Within DFT (PBE), Ni (#225) is found to have an elastic constant C12 of 159.7 GPa, an elastic constant C44 of 132.9 GPa, a largest spin moment on one atom of 0.721 μB, a transverse speed of sound in a polycrystal of 3.309 km/s and an elastic Debye temperature of 495.8 K. Measurements on Ni (Fm-3m) find a C12 of 154.9 GPa (fcc, 298 K), a C44 of 125 GPa (cubic, single crystal, 298 K), an ordered moment of 0.6 μB (fcc, for Ni, 0 K, neutron diffraction), a transverse speed of sound of 3078 m/s (polycrystal, hard) and a Debye temperature of 375 K (coarse-grained).
Within DFT (PBEsol), Co (#225) is found to have an elastic constant C12 of 192.6 GPa, an elastic constant C44 of 162.6 GPa, a largest spin moment on one atom of 1.612 μB, a Poisson's ratio (Hill average) of 0.293, a longitudinal speed of sound in a polycrystal of 6.421 km/s and a transverse speed of sound in a polycrystal of 3.474 km/s. In the lab, Co (Fm-3m) shows a C12 of 160 GPa (298 K), a C44 of 92 GPa (298 K) and a Poisson's ratio of 0.337 (β (fcc), 298 K). In the lab, Co (P63/mmc) shows a longitudinal speed of sound of 5.88 km/s (293 K) and a transverse speed of sound of 3000 m/s. In the lab, Co (cubic close-packed (fcc), nanocrystalline, Fm-3m) shows an ordered moment of 1.8 μB (film, 21.6 nm, for Co, 300 K, SQUID magnetometry).